First-principles data

revPBE run on Cs₂HfF₆ (cesium hexafluorohafnate) in P-3m1 (remark: without LO-TO splitting) finished: highest zone-center phonon frequency = 542 cm-1
PBE run on C15 RbBi₂ finished: longitudinal speed of sound = 2.35 km/s, transverse speed of sound = 1.12 km/s, Debye temperature = 111 K; vs measured: Debye temperature = 127 K (single crystal, calorimetric, low-temperature specific heat)
PBEsol run on CuMnO2 in C2/m finished: volume = 11 Å³/atom; vs measured: volume = 11.38 Å³/atom (diffraction)
HSEsol run on chalcopyrite copper iron sulfide finished: Debye temperature = 319 K; vs measured: Debye temperature = 319 K (tetragonal chalcopyrite, ceramic, 300 K, from elastic constants, derived from ultrasonic sound velocities)
QSGW with the vertex run on Tl₃TaS₄ in I-43m, at the r2SCAN+rVV10 geometry finished: calculated least direct gap = 3.80 eV; vs measured: band gap = 2.7 eV (optical absorption edge)
HSE06 run on HfPtSn in F-43m finished: volume = 21 Å³/atom; vs measured: volume = 20.94 Å³/atom (diffraction)
optB88-vdW run on Na2Zn3(SeO3)4 in C2/c finished: lattice constant a = 12.143 Å, lattice constant b = 6.700 Å, lattice constant c = 14.783 Å, cell angle β = 90.62 degrees
DD-RSH-CAM with spin-orbit coupling run on Ba₃Bi₂TeO₉ in P-3c1, r2SCAN-optimized structure finished: calculated least direct gap = 3.04 eV
PBE+D3 run on weissbergite (TlSbS2) in P-1 finished: electronic permittivity = 11.1; vs measured: electronic permittivity = 10.732 (300 K, refractive index dispersion)
HSE06 run on LaCoGe₃ in I4mm finished: lattice constant a = 4.325 Å, lattice constant c = 9.788 Å; vs measured: a = 4.351, c = 9.872 Å (tetragonal BaNiSn3 type, 300 K, powder X-ray diffraction)
LDA run on HoMnO3 in P63cm finished: lattice constant a = 5.942 Å, lattice constant c = 11.304 Å; vs measured: a = 6.14, c = 11.415 Å (polycrystal, X-ray diffraction)
AM05 run on Cs₂HgSe₂ in Pbam finished: lattice constant a = 8.351 Å, lattice constant b = 10.515 Å, lattice constant c = 4.812 Å; vs measured: a = 8.185, b = 10.33, c = 4.711 Å (single crystal, 100 K, single-crystal X-ray diffraction, on the paper's own axes)